Computed values

We ran DFT (PBE) on HfRuSi2 [Pmma] and found that its density of states N(E) averaged over approximately EF ± 0.2 eV is 0.550 states/eV per atom.

When Co3NiGe2Si2 [Pm] is calculated with DFT (PBE), the density of states N(E) averaged over approximately EF ± 0.2 eV is 0.372 states/eV per atom.

When Co3HgC [Pm-3m] is calculated with MACE-MPA-0 (machine-learned potential), the cell volume per atom is 11.4 Å³/atom.

When ScAlPAs [Pmn21] (on the lattice of InAlPAs) is calculated with DFT (PBEsol), the lowest Γ-point phonon frequency excluding acoustic modes (imaginary reported as negative) is 53.84 1/cm.

As measured, unstrained CsVBr3 (P63/mmc) has an ordered moment of 1.87 μB (for V, neutron diffraction). We ran DFT (PBE) on CsVBr3 [P6_3/mmc, no. 194] ((10-10)-plane biaxial strain: +4.5%) (remark: not the ground state) and found that its maximum local spin moment is 3.177 μ_B.

As measured, CoPt (L1_0, P4/mmm) at ambient pressure has a saturation moment per atom of 0.95 μB (sample only partially ordered, neutron diffraction). When Bh CoPt (P = 6 GPa) is calculated with DFT (PBEsol), the magnetic moment per atom is 1.10 Bohr magnetons per atom.

When PdPtGeSi [Pm] (-2.4% uniaxial strain along [001]) is calculated with DFT (r2SCAN), the longest Ge–neighbour distance in the first coordination sphere is 2.923 Å and the mean transverse normal strain is 0.836 %.

When Pd2Ag7Cu3Sn4 [Pm, no. 6] (-1.2% strain applied along the [001] axis) is calculated with SCAN, the density of states N(E) averaged over approximately EF ± 0.4 eV is 0.296 states/eV per atom.

We ran DFT (PBEsol) on Si8C7Ge [Pm] (+0.75% uniaxial strain along [010]) and found that its density of states N(E) averaged over approximately EF ± 0.4 eV is 0.081 states/eV per atom, its strain energy is 0.679 meV/atom and its uniaxial tensile stress (negative in compression) is 2.578 GPa.

When ordered Ge2.5Si0.5N4 [R-3m, no. 166] (-3.6% strain applied along the [1-100] axis) is calculated with DFT (r2SCAN), the computed lowest direct bandgap is 2.327 eV.

We ran DFT (PBE) on Mg3ZnO4 [Cmmm] and found that its speed of sound (shear waves, polycrystal) is 4.785 km s⁻¹ and its Debye temperature (elastic) is 739.7 K.

In the lab, TiO2 (TiO2(B)) shows a band gap of 3.0 eV (n-type). When TiO2 [P3_221, no. 154] is calculated with hybrid DFT (HSE06), the computed band gap Eg is 4.99 eV.

When HfVN2 [P3m1, no. 156] is calculated with DFT (PBE), the density of states N(E) averaged over approximately EF ± 0.4 eV is 0.572 states/eV per atom.

When Li3SrGaTe4 [P-43m, no. 215] is calculated with PW91, the cell volume per atom is 32.1 Å³/atom.

When Ba2ZnTeO6 [Fm-3m, no. 225] is calculated with DFT (PBEsol) (remark: without LO-TO splitting), the highest phonon wavenumber at q = 0 (without LO–TO splitting) is 678 1/cm.

We ran PBE+U on La3FeWO9 [P6_3, no. 173] and found that its E_f is -3.11 eV atom⁻¹.